{"formula": "CuPt-ordered InGaSb2", "sg": "R3m, #160", "case": "ε_[0001] = +2%, uniaxial", "xc": "PBE+D3(BJ)", "volume [Å³/atom]": 33}
{"formula": "HfSc3N4", "sg": "Pm-3m, #221", "xc": "MACE-MPA-0 (machine-learned potential)", "volume [Å³/atom]": 11}
{"formula": "CeYCo4Si4", "sg": "C2/m, #12", "case": "biaxially strained by +1% in the (001) plane", "xc": "PBE", "volume [Å³/atom]": 15}
{"formula": "Ti3Al", "sg": "P63/mmc", "xc": "PBE", "volume [Å³/atom]": 17, "observed": "volume = 16.72 Å³/atom (300 K, diffraction)"}